Simulation summary

1. cubic barium titanate, -2.4% biaxial strain in the (001) plane: DFT-LDA theoretical minimum direct band gap 1.812 eV [lab value: unstrained BaTiO3 (Pm-3m): band gap 3.41 eV (thermal gap from high-temperature equilibrium conductivity (above 600 C), conductivity minimum vs PO2)]
2. NaSnF2I in P21/m: r2SCANh theoretical minimum direct band gap 3.926 eV
3. Ga$_4$NP$_2$As in Cm, monoclinic, +3% uniaxial strain along [001], other dimensions held: HSE06 hybrid DFT theoretical minimum direct band gap 0.232 eV
4. cinnabar (mercury sulfide): HSEsol theoretical minimum direct band gap 2.231 eV [lab value: band gap 2.0 eV (red form)]
5. Ga$_4$AlN$_2$As$_3$ in Imm2, orthorhombic: GW (G0W0@HSE06) theoretical minimum direct band gap 1.423 eV
6. CCl$_3$F$_3$Si in C2/m, monoclinic, at 6 GPa: HSE12 theoretical minimum direct band gap 8.083 eV
7. PbMgS$_2$ in P3m1, trigonal, at 2 GPa: AM05 theoretical minimum direct band gap 1.554 eV
8. Na2SiSe3 in P21/c, on the lattice of Ag2SiSe3: r2SCAN meta-GGA theoretical minimum direct band gap 2.707 eV
9. KNaBeGeCl6 in R3: HSE06 hybrid DFT theoretical minimum direct band gap 5.397 eV, harmonic average of the effective mass of holes over crystal directions 5.219 m0
10. Sr$_2$ZnSb$_2$ in Cmc2$_1$, orthorhombic: vdW-DF-cx theoretical minimum direct band gap 0.620 eV
11. RbInBiH in P3m1: HSEsol theoretical minimum direct band gap 0.476 eV, harmonic average of the effective mass of holes over crystal directions 0.080 m0
12. sodium niobate in P4mm, tetragonal, +1.8% shear strain between [001] and [110]: HSE06 hybrid DFT theoretical minimum direct band gap 4.303 eV, strain energy per atom 0.330 meV atom⁻¹, shear stress τ 0.732 GPa [lab value: unstrained NaNbO3 (Pbcm): smallest direct gap 4.45 eV (295 K, spectroscopic ellipsometry)]
13. zinc telluride in P6$_4$22, hexagonal, -3.6% biaxial strain in the (11-20) plane, other dimensions held: GW (G0W0@r2SCAN) theoretical minimum direct band gap 1.645 eV [lab value: unstrained ZnTe (F-43m): band gap 2.39 eV (2 K)]
14. Ag$_3$TlGa$_2$Se$_6$ in I$\bar{4}$, tetragonal: r2SCAN meta-GGA theoretical minimum direct band gap 0.301 eV
15. Li$_3$ClI$_2$ in Imm2, orthorhombic: GW (G0W0@PBEsol) theoretical minimum direct band gap 6.296 eV
16. Al$_2$InAs$_3$ in Cmc2$_1$, orthorhombic, -1.5% uniaxial strain along [001]: GGA-PBEsol theoretical minimum direct band gap 1.190 eV
17. CdBiAsO5 in P-1: HSE06 hybrid DFT theoretical minimum direct band gap 4.618 eV
18. Hf$_2$SiGeO$_8$ in Cmmm, orthorhombic: evGW0@PBEsol theoretical minimum direct band gap 3.767 eV
19. YSc$_4$AlN$_6$ in P3m1, trigonal: evGW0@r2SCAN theoretical minimum direct band gap 2.157 eV
20. CeNF in R$\bar{3}$m, rhombohedral, on the lattice of ThNF: sX-LDA theoretical minimum direct band gap 2.299 eV
21. Cd$_2$Zn$_3$S$_2$Te$_3$ in R3m, rhombohedral, +2% biaxial strain in the (0001) plane: DFT-LDA (remark: doubtful: the gap is so narrow that the bands may be crossed or inverted) theoretical minimum direct band gap 0.053 eV
22. TiSnPtS$_6$ in P3m1, trigonal, +0.8% biaxial strain in the (0001) plane: HSE06 hybrid DFT theoretical minimum direct band gap 1.119 eV
23. LaAlS$_3$ in R$\bar{3}$c, rhombohedral, +3% uniaxial strain along [1-100], other dimensions held: HSE06 hybrid DFT (remark: doubtful: the cells may differ in a second way, such as a distortion that only some of them made, so their differences needn't come from the stated change) theoretical minimum direct band gap 2.143 eV
24. alpha-Bi2O3 in P21/c: HSE06 hybrid DFT theoretical minimum direct band gap 3.547 eV [lab value: Bi2O3 (β, tetragonal, P-421c): band gap 2.58 eV]
25. GaIn$_5$As$_3$Sb$_3$ in Pmm2, orthorhombic, +3.6% uniaxial strain along [100], other dimensions held: HSE06 hybrid DFT theoretical minimum direct band gap 0.207 eV
26. BaMgYTaO$_6$ in F$\bar{4}$3m, cubic: B1WC theoretical minimum direct band gap 4.425 eV
27. silicon carbide in P3m1, trigonal, +2% biaxial strain in the (11-20) plane, other dimensions held: r2SCAN50 theoretical minimum direct band gap 6.500 eV [lab value: unstrained SiC (cubic, F-43m): smallest direct gap 6.0 eV (300 K)]
28. monoclinic Cu$_2$SiS$_3$, +5.4% shear strain between [100] and [010]: DD-RSH-CAM theoretical minimum direct band gap 2.988 eV [lab value: unstrained Cu2SiS3 (Cc): band gap 2.56 eV (powder)]
29. C$_{16}$H$_{48}$Ge$_4$Al$_2$P$_2$ in P$\bar{1}$, triclinic: SOGGA theoretical minimum direct band gap 3.885 eV
30. Cs$_2$Li$_4$UO$_6$ in P$\bar{3}$m1, trigonal: LDA+U theoretical minimum direct band gap 3.479 eV
31. anti-ReO3 copper nitride, -0.8% biaxial strain in the (110) plane: LC-ωPBE theoretical minimum direct band gap 5.651 eV [lab value: Cu3N (Pm-3m): smallest direct gap 2.21 eV (film, deposited in pure N2 at 3.5 Pa, Tauc plot)]
32. Be$_4$HgTe$_5$ in I$\bar{4}$m2, tetragonal: PBEsol0 theoretical minimum direct band gap 2.857 eV, median energy of optical transitions 6.313 eV